- chalcopyrite CuAlS₂: r²SCAN+rVV10 V/N 18.2 Å³/atom; vs experiment: volume 18.38 Å³/atom (diffraction)
- BiSbO₂S (P2₁/m): G₀W₀@r²SCAN (with r²SCAN's spin-orbit coupling added) computed smallest direct gap from G0W0 with spin-orbit coupling 2.01 eV, computed difference between the direct and fundamental band gaps (G0W0+SOC) 0.00 eV
- Ca₂NiAu(1 0 0) slab (P1̄), without spin polarization: r2SCAN meta-GGA specific surface energy 0.69 J m-2
- Sc₅C₂O₃ (C2/m): r2SCAN meta-GGA magnetization M 0.00 μB/atom
- ZnTaSi2N4 (P-6m2): r2SCAN meta-GGA largest site-resolved magnetic moment 0.07 μ_B, μ_0M 0.00 T, absolute value of the spin polarization at E_F 0.00 %
- TlInSb2 (I-42d): r²SCAN+rVV10 V/N 35.7 Å³/atom
- ScSbO₄ (P2/c), element: O: r²SCAN-L mean ¹⁷O shielding slope Δ⟨σ⟩/(ΔV/V) -5.54 ppm per %, greatest oxygen-17 NMR shielding span 162 ppm
- Li₂Ni₄O₅ (P6₃mc): r²SCAN+U+rVV10 E_f -1.41 eV per atom
- (H₃O)₃Cd₃(HCl)₃I₆ClF₂(0 0 1) slab (Cm): HSE06, as a correction to r²SCAN+rVV10 (remark: from the mean of two unlike faces) HSE06 ionisation potential (IP) 6.79 eV, EA (HSE06, most stable surface) 3.52 eV
- Fe4Ni5P4 (I4/m): r2SCAN meta-GGA E_f -0.20 eV per atom
- Sr₂LaMoO₅N(2 2 1) slab (Cmc2₁): r2SCAN meta-GGA specific surface energy 0.73 J m-2
- ZnBeTe₂ (I4̄2d), H interstitial defect (Hᵢ): the study of a defect (r²SCAN, against HSE06's band edges) defect formation energy at mid-gap under the most favorable growth conditions 1.85 eV
- Sr₂Ta₂O₇ (P2₁/c): r2SCAN meta-GGA V/N 13.9 Å³/atom; vs experiment: Sr2Ta2O7 (Cmc21): volume 13.84 Å³/atom (diffraction)
- Ag₃VTe₄ (P4̄3m), neutral vacancy on the Ag sublattice (v_Ag): r²SCAN+rVV10 with the RPA's correction silver vacancy energy E_vac with the random-phase approximation (RPA) correction 0.46 eV
- LaAcAl₂O₆ (Fm3̄m): HSE06 hybrid DFT computed band gap E_g 5.18 eV
- ScZr₅Ru₈Bi₂(2 1 1) slab (P4/mmm): r²SCAN+rVV10 specific surface energy 2.19 J m-2